DFT results

## Cu2NiSn (#225)
PBE0 results
a-axis lattice constant: 6.030 Å
lab value: a = 5.966 Å

## bismuth thiophosphate (#73)
AM05 results
a-axis lattice constant: 11.093 Å
unit cell dimension b: 10.708 Å
lattice constant c: 19.462 Å
lab value: a = 10.601, b = 11.112, c = 19.661 Å (diffraction, on the paper's own axes)

## monoclinic gallium(III) sulfide (#9)
PBE0 results
a-axis lattice constant: 11.327 Å
unit cell dimension b: 6.492 Å
lattice constant c: 7.070 Å
crystallographic angle β: 121.16 °
lab value: a = 11.121, b = 6.409, c = 7.012 Å (powder, synchrotron X-ray diffraction, on the paper's own axes)

## PrPt (Pnma)
LAK results
a-axis lattice constant: 7.529 Å
unit cell dimension b: 4.720 Å
lattice constant c: 5.845 Å

## zinc-blende GaAs (F-43m)
vdW-DF2 results
a-axis lattice constant: 5.928 Å
lab value: a = 5.65 Å (300 K)

## vulcanite copper monotelluride (#59)
revPBE+D3 results
a-axis lattice constant: 3.087 Å
unit cell dimension b: 3.968 Å
lattice constant c: 6.629 Å
lab value: a = 3.1, b = 4.02, c = 6.86 Å (diffraction, on the paper's own axes)

## diiron phosphide (#189)
AM05 results
a-axis lattice constant: 5.641 Å
lattice constant c: 3.421 Å
lab value: a = 5.877, c = 3.437 Å (85 K, diffraction)

## Na2In2GeS6 (#9)
HSEsol results
a-axis lattice constant: 12.041 Å
unit cell dimension b: 7.895 Å
lattice constant c: 12.280 Å
crystallographic angle β: 108.60 °
lab value: a = 12.165, b = 7.821, c = 12.236 Å (single crystal, 293 K, single-crystal X-ray diffraction, on the paper's own axes)